Calculated properties

With r2SCAN, we obtain for CuGeInSe4 (I-4) an a of 5.803 Å and a c-axis lattice parameter of 10.70 Å.

With PBE, we obtain for In3AlP4 (Cm) a calculated band gap of 0.94 eV. Measurements on In3AlP4 (alloy, P63mc) find a band gap of 2.05 eV (nanostructure, 300 K, cathodoluminescence).

With PBEsol, we obtain for the (10-10) surface of NiAs-type titanium monosulphide (5.6 Å thick layer) a D(E) averaged from about 0.2 eV below to about 0.2 eV above E_F of 0.627 states/eV per atom.

With PBE, we obtain for Fe replacing Al in Al2C4Ti3W3 (P-3m1) (doped with 25% iron) an a of 3.023 Å, a c-axis lattice parameter of 18.56 Å, a ⟨d⟩ from the doped site to its 12 NNs of 2.834 Å and an atomic volume change ΔΩ/Ω_0 of -1.229 %.

With PBE, we obtain for defect chalcopyrite zinc aluminum selenide a calculated largest gap near E_F of 2.140 eV and a calculated E_LUMO − E_HOMO of 2.140 eV. When ZnAl2Se4 (I-4) is measured, the band gap is 3.52 eV (13 K, optical energy gap).

With LDA, we obtain for a neutral O vacancy (next to 1 Sc and 2 Sn) in O8Sc4Sn (C2/m) (supercell size: 26 atoms, reference: pure elements) (remark: doubtful: it includes the strain energy of another functional's geometry) a formation enthalpy of 5.10 eV.

Calculations on a neutral Si-on-Ge antisite in GeSi4C (Imm2) (30-atom cell, from the pure elements) with PBE yield a formation enthalpy of -0.46 eV.

Calculations on a neutral Zn vacancy in Ba2ZnWO6 (Fm-3m) (40-atom cell) with PBEsol (remark: doubtful: the moment doesn't fit the electron count, so bands are partly filled on this k-mesh) yield a total magnetic moment per cell of 1.891 Bohr magnetons and a largest on-site spin moment of 0.140 Bohr magnetons.

With PBEsol, we obtain for the (11-20) surface of Cs2FI (R-3m) (9.6 Å thick layer) an electron affinity (EA) of 0.94 eV.

Calculations on AlGaO6Te (P-421m) with PBE yield a bulk modulus B of 188 GPa.

With PBEsol, we obtain for As substituting for Se (site 2 of 2) in a sheet of Al6Te2SSe3 (1 in 9) a total magnetic moment per cell of 1 Bohr magnetons and a largest on-site spin moment of 0.170 Bohr magnetons.

With PBE+rVV10L, we obtain for the (0 1 0) surface of AuCuSn8 (C222) (5.9 Å thick layer) an E_vac − E_F of 3.77 eV.

With vdW-DF-cx, we obtain for a nanosheet of Cl6LuY (C2) (layer count 4) a calculated band gap of 4.59 eV.

With PET-OMat-S (machine-learned potential), we obtain for a neutral Te vacancy (next to 5 Pb and 1 Sn) in PbSnTe2 (P4/nmm) (supercell size: 32 atoms, reference: pure elements) a formation enthalpy of 1.80 eV.

Calculations on GdYN2 (P4/mmm) with MACE-MPA-0 (machine-learned potential) yield a volume per atom of 15.2 Å³ per atom.

With r2SCAN+D3(BJ), we obtain for La3LuO6 (Cm) (remark: doubtful: it includes the strain energy of another functional's geometry) a formation energy per atom of -3.72 eV/atom.